When ZrRuRh2B (space group P4/mmm, #123) is calculated with HSE12+SOC, the theoretical band gap Eg is 0.00 eV. When ordered In0.2Ga0.6Al0.2N (space group Imm2, #44) is calculated with HSE, the theoretical band gap Eg is 2.42 eV. When LaCuGa2 (space group R-3m, #166) is calculated with GGA-PBEsol, the theoretical band gap Eg is 0.00 eV. We ran HSE on Co3Ni (space group Pm-3m, #221) and found that its theoretical band gap Eg is 0.00 eV. When ordered Mg0.2Hg0.2Zn0.6S (space group R3m, #160) (on the lattice of CdHgZn3S5) is calculated with DD-r2SCANH+SOC, the theoretical band gap Eg is 2.39 eV. When K4BeP2 (space group R-3m, #166) is calculated with evGW0@r2SCAN, the theoretical band gap Eg is 2.64 eV. When TiW (space group P4/nmm, #129) is calculated with GGA-PBEsol, the theoretical band gap Eg is 0.00 eV. We ran HSE on Al4N3As (space group Cm, #8) (remark: doubtful) and found that its theoretical band gap Eg is 0.27 eV. When HfNbN2 (space group P-6m2, #187) (1 + 1 superlattice) is calculated with rMGGAC, the theoretical band gap Eg is 0.00 eV. Measurements on SnO2 (P42/mnm) find a band gap of 3.6 eV (n-type). When rutile tin(IV) oxide (space group P42/mnm, #136) is calculated with GLLB-SC, the theoretical band gap Eg is 3.10 eV. When Cd3Hg3Se5Te (space group P3m1, #156) is calculated with SG4, the theoretical band gap Eg is 0.00 eV. When MgAgSe2O6 (space group C2/m, #12) is calculated with r2SCAN-L, the theoretical band gap Eg is 0.00 eV. When Y3PdMg2 (space group P4/mmm, #123) is calculated with TPSS, the theoretical band gap Eg is 0.00 eV. We ran HSE on ordered Sc0.5Al0.5N (space group P3m1, #156) (at 5 GPa) and found that its theoretical band gap Eg is 4.50 eV. In the lab, unstrained AlN (phase not stated) shows a band gap of 6.28 eV (5 K, direct, optical absorption). We ran HSE on AlN (aluminium nitride) (space group P42/mnm, #136) (-1.5% uniaxial strain along [110]) and found that its theoretical band gap Eg is 5.26 eV. We ran HISS+SOC on CaLaZnTaO6 (space group Cm, #8) and found that its theoretical band gap Eg is 6.35 eV. We ran HSE on Re2GaC (space group P63/mmc, #194) and found that its theoretical band gap Eg is 0.00 eV. We ran HSE on ordered YAgSe1.5S0.5 (space group Cm, #8) and found that its theoretical band gap Eg is 2.69 eV. When Ga2Se2Te (space group I41md) (-4.5% biaxial strain in the (110) plane) is calculated with HSE, the theoretical band gap Eg is 2.35 eV. When TaV5 (space group Cmmm) is calculated with GGA-PBEsol, the theoretical band gap Eg is 0.00 eV. As measured, unstrained HfO2 (phase not stated) has a band gap of 5.8 eV (approximate value). When anatase hafnium dioxide (-2% uniaxial strain along [001]) is calculated with GGA-PBEsol, the theoretical band gap Eg is 4.28 eV. When CoAgTe4 (space group P2/m) is calculated with HSE, the theoretical band gap Eg is 0.00 eV. We ran DFT-LDA on Co2C (dicobalt carbide) (space group Pnnm, #58) (-2.4% uniaxial strain along [100]) and found that its theoretical band gap Eg is 0.00 eV. We ran HSE on V10InGa (space group C2/m) (+1% biaxial strain in the (100) plane) and found that its theoretical band gap Eg is 0.00 eV. When GdRh2In (space group I4/mmm, #139) is calculated with HSE, the theoretical band gap Eg is 0.00 eV. We ran HSE on K2YScTe4 (space group P2/m, #10) and found that its theoretical band gap Eg is 1.77 eV. Measurements on SiP (Cmc21) at ambient pressure find a band gap of 1.71 eV. We ran PBEsol+D3(BJ) on SiP (silicon monophosphide) (space group R-3m, #166) (at 1.5 GPa) and found that its theoretical band gap Eg is 0.00 eV. When HfPtSSe3 (space group P3m1) is calculated with optB88-vdW, the theoretical band gap Eg is 0.29 eV. We ran DD-RSH-CAM on ordered Ba0.5Sr0.5HfO3 (space group R3, #146) (+0.75% shear strain between [0001] and [11-20]) and found that its theoretical band gap Eg is 7.56 eV. When ordered InP0.5As0.5 (space group C2/m, #12) is calculated with mBJ, the theoretical band gap Eg is 0.95 eV. When AuAsS (space group Pnma, #62) (on the lattice of CuAsS) is calculated with HSE, the theoretical band gap Eg is 0.00 eV. When Cu2GaAlSe2S2 (space group P1) is calculated with r²SCAN, the theoretical band gap Eg is 1.33 eV.